First-principles data

Task: estimate the HSE06 result for FeIn2CrO6 (iron indium chromium oxide) (space group R3, #146).
Answer: calculated minimum direct band gap 3.29 eV, D_calc 6.49 g/cm3 and ΔE vs. competing phases 52 meV/atom

Q: What does HSE06 give for BaTe2O6 (space group Cmcm, #63)?
A: The calculated minimum direct band gap is 3.98 eV and the calculated band gap including spin-orbit coupling is 3.33 eV.

Task: estimate the HSE06 result for Sn2P2S6 (space group Pc).
Answer: calculated minimum direct band gap 2.73 eV and calculated band gap including spin-orbit coupling 2.54 eV

Task: estimate the HSE06 result for ordered Ba0.5Sr0.5C2 (space group C2, #5).
Answer: calculated minimum direct band gap 3.50 eV and calculated band gap including spin-orbit coupling 3.31 eV

Task: estimate the HSE06 result for Cr5N6 (chromium nitride) (space group P6_3/mcm, #193).
Answer: calculated minimum direct band gap 0.62 eV

Q: What does HSE06 give for Sc5Hf3O9N3 (space group R-3, #148)?
A: The calculated minimum direct band gap is 3.71 eV, the calculated band gap including spin-orbit coupling is 3.71 eV, the D_calc is 6.44 g/cm3 and the ΔE vs. competing phases is 16 meV/atom.

Q: What does HSE06 give for SrBe4SnO7 (strontium beryllium tin oxide) (space group P6_3mc, #186)?
A: The calculated minimum direct band gap is 6.49 eV and the calculated band gap including spin-orbit coupling is 6.49 eV.

Task: estimate the HSE06 result for pyrochlore Y2Ge2O7 (space group Fd-3m).
Answer: calculated minimum direct band gap 5.41 eV, D_calc 5.97 g/cm3 and ΔE vs. competing phases 11 meV/atom

Q: What does r2SCAN give for Ag3V4O12 (silver vanadium oxide) (space group C2/m, #12)?
A: The calculated minimum direct band gap is 0.33 eV.

Task: estimate the HSE06 result for ThB2O5 (space group I-42d).
Answer: calculated minimum direct band gap 5.63 eV and D_calc 7.20 g/cm3
Experimentally, ThB2O5 (monoclinic, C2/m) has a density of 5.502 g/cm³ (calculated from lattice constants, X-ray).

Task: estimate the HSE06 result for RbDyO2 (space group P63/mmc) (remark: 4f levels left out).
Answer: calculated minimum direct band gap 5.28 eV and calculated band gap including spin-orbit coupling 5.23 eV

Task: estimate the r2SCAN result for RbHf2TaN4 (rubidium hafnium tantalum nitride) (space group P-6m2, #187).
Answer: calculated minimum direct band gap 1.54 eV

Task: estimate the r2SCAN result for BeGa4P4Se (space group Pmn2_1, #31).
Answer: calculated minimum direct band gap 1.92 eV

Q: What does HSE06 give for ordered GaTe0.5Se0.5 (space group R3m, #160)?
A: The calculated minimum direct band gap is 1.20 eV and the calculated band gap including spin-orbit coupling is 1.12 eV.
In experiments on GaTe0.5Se0.5 (alloy, monoclinic, C2/m), the band gap is 1.8 eV (nanostructure, photoluminescence).

Q: What does HSE06 give for OsSiS (space group Pmn21)?
A: The calculated minimum direct band gap is 1.76 eV and the calculated band gap including spin-orbit coupling is 1.19 eV.

Task: estimate the HSE06 result for LiIrO2 (lithium iridium oxide) (space group R-3m, #166).
Answer: calculated minimum direct band gap 3.55 eV and calculated band gap including spin-orbit coupling 3.31 eV

Q: What does HSE06 give for GeB2O4 (space group Pbcn)?
A: The calculated minimum direct band gap is 4.30 eV.

Q: What does HSE06 give for TeO2 (space group I41/a)?
A: The calculated minimum direct band gap is 3.48 eV.
Experimentally, TeO2 (alpha-TeO2 (paratellurite), P41212) has a smallest direct gap of 3.79 eV (powder, diffuse reflectance spectroscopy).

Q: What does r2SCAN+rVV10 give for W3TeS5 (space group Cmc2_1, #36)?
A: The calculated minimum direct band gap is 1.30 eV.

Q: What does HSE06 give for V2O5·3H2O (space group P1, #1)?
A: The calculated minimum direct band gap is 2.97 eV.

Q: What does r2SCAN+rVV10 give for potassium tetratitanate (space group P-3c1, #165)?
A: The calculated minimum direct band gap is 3.51 eV.
Experimentally, K2Ti4O9 (C2/m) has a band gap of 3.54 eV (optical absorption edge).

Q: What does HSE06 give for Ag2HgSnSe2S2 (space group C2)?
A: The calculated minimum direct band gap is 0.75 eV.

Task: estimate the HSE06 result for magnesium metagermanate (space group R3c, #161).
Answer: calculated minimum direct band gap 4.74 eV
In the lab, MgGeO3 (Pbca) shows an optical gap of 5.68 eV (polycrystal, 295 K, diffuse reflectance).

Task: estimate the r2SCAN result for ordered Ba0.5Sr1.5Ge (space group P2_1/m, #11).
Answer: calculated minimum direct band gap 0.38 eV